C4H8Cl3GaO (P21/m): theory against experiment

Volume. Calculations give 12.37 Å³/atom with r²SCAN+rVV10. Experiment gives 13.33 Å³/atom (173 K, diffraction).